Calculated properties

CdHg2Zn2Te5 (space group Imm2), +2.25% uniaxial strain along [100]
functional: Stillinger-Weber (force field)
volume: 32 Å³ per atom

Sb4SeTe5 (space group P1), +1% biaxial strain in the (010) plane
functional: DFT (LDA)
volume: 31 Å³ per atom

MnP-type FeAs (space group Pnma), +1.6% biaxial strain in the (001) plane
functional: MACE-MPA-0 (machine-learned potential)
volume: 14 Å³ per atom
measured: unstrained FeAs (Pnma): volume 13.81 Å³/atom (diffraction)

ZnGa2O4 spinel
functional: DFT-PBEsol
volume: 10 Å³ per atom

ordered Cd0.25Zn0.75S (space group P3m1), +1.5% biaxial strain in the (0001) plane
functional: Stillinger-Weber (force field)
volume: 21 Å³ per atom

WSnSe4 (space group P3m1)
functional: DFT (LDA)
volume: 22 Å³ per atom

VAu4 (space group I4/m), +2.4% biaxial strain in the (110) plane
functional: DFT-PBE
volume: 18 Å³ per atom

La3NbO7 (space group Cmcm), -2.4% biaxial strain in the (001) plane
functional: PET-OMat-S (machine-learned potential)
volume: 15 Å³ per atom
measured: unstrained La3NbO7 (Cmcm): volume 15.01 Å³/atom (diffraction)